[PBEsol] 4H-CSi, +0.5% equibiaxial strain in (101̄0): V/N = 10.4 Å^3/atom [observed: unstrained CSi (27-layer polytype, R3m): volume 10.34 Å³/atom (diffraction)]